DFT results

Compound & Space group & Theory & Calculated Eg [eV] & observed \\
\hline
La2ZnNiS5 & #4 & r²SCAN+rVV10 & 0.8 & - \\
Ti3CoC4 & Cmmm & r2SCAN & 0.0 & - \\
spinel CoCr2O4 & #227 & HSE06 & 3.9 & band gap 2.5 eV (single crystal, 10 K, optical conductivity onset from reflectivity) \\
Zr6MnRu3Al2O2 & Imm2 & r2SCAN & 0.0 & - \\
CoPt2IrTe6 & #31 & r²SCAN+rVV10 & 0.0 & - \\
MgInSi & #2 & r2SCAN & 0.0 & - \\
KBaNbMoO6 & #215 & r2SCAN & 0.0 & - \\
TiTa2ON4 & #51 & r²SCANh & 2.0 & - \\
CaH2 & #189 & r2SCAN & 3.5 & - \\
R-Nb2O5 & - & HSE06 & 3.7 & Nb2O5 (orthorhombic, Pbam): band gap 3.5 eV \\
KSbS2 & #15 & r²SCAN+rVV10 & 1.7 & band gap 1.67 eV (polycrystal, 300 K, database entry flagged as not calculated) \\
(CH3Cl)2(Cl2) & #2 & HSE06 & 4.3 & - \\
Mn2TiWO6 & #1 & HSE06 & 1.7 & - \\
Ni2SnRuO6 & #146 & r²SCAN+U+rVV10 & 0.6 & - \\
CsK6NaGe6Si2 & Pa-3 & HSEsol & 2.2 & - \\
Al3TiO6 & R32 & r2SCAN & 0.8 & - \\
Fe6TeO12 & #148 & r2SCAN & 1.4 & - \\
VOF & #2 & r²SCAN+U & 0.8 & - \\
GeMoO5 & #2 & r²SCAN+rVV10 & 0.8 & - \\
Be19N12S & P63/mmc & HSE06 & 4.5 & - \\
Nb3N2 & #193 & r2SCAN & 0.0 & - \\
Be3Zn3P4 & Pm & HSE06 & 1.1 & - \\
SiNBr & #61 & rev-vdW-DF2 & 4.2 & - \\
MgNb2N4 & P4122 & r2SCAN & 0.9 & - \\